Ca2SrN2 [P-3m1] was studied in GGA-PBEsol, where its elastic constant C13 equals 52.67 GPa, its elastic constant C33 equals 74.31 GPa, its elastic constant C44 equals 49.41 GPa, its Poisson's ratio (Hill average) equals 0.308, its longitudinal speed of sound in a polycrystal equals 5.520 km/s and its transverse speed of sound in a polycrystal equals 2.906 km/s.

Within GGA-PBEsol, Zn5Hg3S5Se3 [P3m1] is found to have a bulk modulus of 64 GPa.

Zn5Pd [P2/m] was studied in HSE, where its density of states within about 0.4 eV of the Fermi level equals 0.210 states/eV per atom.

Within GGA-PBEsol, SnHgPbS3 [P3m1] (remark: doubtful: the cell is unstable against strain in DFT) is found to have an elastic constant C11 of 82.50 GPa, an elastic constant C12 of 68.68 GPa, an elastic constant C13 of 53.53 GPa, an elastic constant C33 of 85.85 GPa and an elastic constant C44 of -5.94 GPa.

NbTi3 [I4/mmm] was studied in GGA-PBEsol, where its volume equals 16.8 Å³ per atom.

2H-CuAlO2 [P63/mmc] was studied in MACE-MPA-0 (machine-learned potential), where its lowest optical phonon at the zone centre (negative if imaginary) equals 74.26 cm⁻¹.

Within PET-OMAD-S (machine-learned potential), MgRh2Al [P4/mmm] is found to have an elastic constant C44 of 96.06 GPa, a Poisson's ratio (Hill average) of 0.262, a longitudinal speed of sound in a polycrystal of 6.033 km/s, a transverse speed of sound in a polycrystal of 3.427 km/s and an elastic Debye temperature of 474.0 K.

Within r²SCAN, IrTi [Cmmm] is found to have a volume of 14.8 Å³ per atom. In the lab, IrTi (P4/mmm) shows a volume of 15.21 Å³/atom (diffraction).

AlPO4 [P2_1] was studied in GGA-PBEsol, where its volume equals 15.8 Å³ per atom. In the lab, AlPO4 (P3221) shows a volume of 12.88 Å³/atom (298 K, diffraction).

Within HSE, Al3Au2Zn [P4/mmm] (remark: doubtful: it includes the strain energy of another functional's geometry) is found to have a formation energy of -0.17 eV per atom.

Within HSE, BaGe2I6 [R-3m] is found to have a calculated smallest direct gap of 2.718 eV.

Within r2SCAN+D3(BJ), TaBa2RbO5 [Immm] ((010) biaxial strain, ε = -1.6%) is found to have a volume of 17.3 Å³ per atom.